We ran DFT-r2SCAN on Hf1 O6 Pb2 Ti1 [I4mm] (under 2.5 GPa) (remark: without LO-TO splitting) and found that its highest zone-center phonon is 834 cm-1.

When Ag1 Co2 Cu3 [Pm] is calculated with RPBE, the density of states within about 0.2 eV of the Fermi level is 0.832 states/eV per atom, the spin polarisation near the Fermi level is -60.76 % and the largest spin moment on one atom is 1.734 μB.

When CuRh2O4 [Fd-3m] (-0.5% biaxial strain in the (001) plane) is calculated with DFT-PBEsol (remark: doubtful), the density of states within about 0.4 eV of the Fermi level is 0.651 states/eV per atom and the spin polarisation near the Fermi level is -25.37 %.

We ran DFT-PBEsol on rutile VO2 [P42/mnm] (-1% uniaxial strain along [100]) and found that its volume is 9.6 Å³/atom. When unstrained VO2 (P42/mnm) is measured, the volume is 9.77 Å³/atom (diffraction).